BaSnF6 (space group R-3) was studied in r2SCAN+rVV10, where its D_calc equals 5.41 g cm⁻³, its energy above the lowest-energy combination of other phases equals -121 meV atom⁻¹ and its energy of cohesion equals 4.80 eV atom⁻¹.

Within r²SCAN, alpha-molybdenum disilicide is found to have a modulus of elasticity in shear of 196 GPa and a Young's modulus (Y) of 454 GPa. As measured, it has a shear modulus of 164.8 GPa (tetragonal, sample density 5.991 g/cm3, about 96% dense) and a Young's modulus of 440 GPa (at room temperature).

cobalt pyrovanadate (Co2V2O7) (space group P2_1/c, #14) was studied in r2SCAN+U, where its V/N equals 11.7 Å³ per atom. Experimentally, it has a volume of 11.71 Å³/atom (diffraction).

EuTi2Bi2O (space group P4/mmm, #123) was studied in r²SCAN, where its V/N equals 22.7 Å³ per atom.

Within r²SCAN, Ca3Ni2Ge3 (space group Cmcm, #63) is found to have a D_calc of 4.78 g cm⁻³, an energy above the lowest-energy combination of other phases of 35 meV atom⁻¹, an energy of cohesion of 3.99 eV atom⁻¹ and a DOS at the Fermi level of 0.63 per eV per atom.

InGaAsP (space group R3m, #160) was studied in AFQMC on cohesion (with the RPA's size correction), where its auxiliary-field QMC cohesive energy E_coh equals 3.401 eV atom⁻¹ and its relative correlation contribution to the cohesive energy equals 48 %.

Ni4AlGe3(100) surface (space group Cm, #8) (NSP calculation) was studied in r²SCAN, where its surface formation energy equals 1.26 J/m2.

Zr4Cr4Si7 (space group I4/mmm) was studied in r²SCAN, where its modulus of elasticity in shear equals 105 GPa and its Young's modulus (Y) equals 250 GPa.

Within r²SCAN, VMnGa5 (space group P4/mbm, #127) is found to have a modulus of elasticity in shear of 56 GPa and a Young's modulus (Y) of 139 GPa.

Within AFQMC on the volume (with the RPA's size correction), YAlCO (space group P63mc) is found to have a bulk modulus from auxiliary-field quantum Monte Carlo of 164.7 GPa, an equilibrium volume V_0 from auxiliary-field QMC of 13.39 Å³ per atom and a volume correction ΔV/V from AFQMC of 0.1 %.

Na3AuO2 (space group P4_2/mnm, #136) was studied in r²SCAN, where its E_f equals -1.20 eV atom⁻¹.

TiTaC2(10-14) surface (space group R-3m, #166) was studied in r²SCAN, where its work function equals 3.75 eV.

Within r²SCAN, half-Heusler lithium magnesium nitride is found to have an E_f of -0.78 eV atom⁻¹.

BiInS2(20-1) surface (space group P2_1/m, #11) was studied in r²SCAN, where its surface formation energy equals 0.37 J/m2.

tetragonal sodium thiophosphate(101) surface (space group P-42_1c, #114) was studied in r2SCAN+rVV10, where its VBM depth below vacuum equals 4.48 eV.

Within r2SCAN+U, Rb2LiFeF6 (space group Fm-3m, #225) is found to have a bulk modulus B_0 of 50 GPa.